Calculated properties

## Cd2Sn2S3Se (P1), constrained to the Pb2Sn2S3Se lattice
DFT (PBEsol) results
mean electron mass: 0.24 electron masses

## Bi2Se3, free-standing 2D crystal
DFT (PBEsol) results
lattice constant a: 4.107 Å
mean distance to the nearest neighbour: 2.885 Å
height between the outermost atoms: 6.986 Å

## NiSi2 (Fm-3m)
DFT (PBEsol) results
volume: 13.1 Å³ per atom
experimental value: volume 13.17 Å³/atom (diffraction)

## V6CN2 (P312)
DFT (r2SCAN) results
density of states within about 0.2 eV of the Fermi level: 0.464 states/eV per atom